Computed values

Q: What does PBEsol give for Ga2O3 (R-3) (at 9 GPa) (remark: doubtful: two programs disagree under PBEsol)?
A: The birefringence n∥ − n⊥ relative to the optic axis is -0.096.

Task: estimate the BEEF-vdW result for PdCu5 intermetallic (#189).
Answer: formation enthalpy -0.05 eV per atom

Q: What does RPA@r2SCAN give for CdBaS2O8 (#148)?
A: The formation enthalpy is -1.99 eV per atom.

Q: What does HSE06 give for Al2Au2Se3S (#1)?
A: The maximum phonon frequency at Γ (simulation cell) is 409.2 cm-1 and the ΔE_mix vs. P2/c AuAlS2 and P2/c AuAlSe2 is 7.937 meV per atom.

Q: What does PBEsol give for Ag3ZnIn2 (P4/mmm) (remark: without LO-TO splitting)?
A: The highest Γ-point phonon frequency is 153 cm-1.

Task: estimate the PET-OMat-S (machine-learned potential) result for In2Ga3As5 (Imm2).
Answer: Hill-averaged shear modulus GH 31.25 GPa, E_VRH 78.58 GPa, Poisson's ratio (Voigt–Reuss–Hill average) 0.257, Vickers hardness HV from an empirical formula 4.719 GPa, polycrystalline longitudinal sound velocity 4.295 km/s and polycrystalline shear wave velocity 2.455 km/s

Task: estimate the HSE12s result for Y3CuZn2 (P-3m1).
Answer: DOS near EF (about ±0.2 eV) 0.723 states/eV per atom

When CsPbBr3 (Pnma) is measured, the volume is 39.83 Å³/atom (diffraction).
Task: estimate the PBEsol result for cesium lead bromide (CsPbBr3) (#167).
Answer: volume 39.4 Å3/atom

Task: estimate the PET-OMat-S (machine-learned potential) result for Na2LiGaI4 (I4/mmm).
Answer: lowest q = 0 optical phonon frequency ν_opt (minus sign if imaginary) -103.4 cm-1

Q: What does PET-OMAD-S (machine-learned potential) give for NbW intermetallic (#65)?
A: The compression modulus is 217 GPa.

Q: What does r²SCAN give for Cd4SeTe3 (#6) ((001) plane strained biaxially by -1.5%)?
A: The volume is 33.1 Å3/atom.

Task: estimate the r²SCAN result for AgCuZnSnTe4 (I-4).
Answer: formation enthalpy -0.26 eV per atom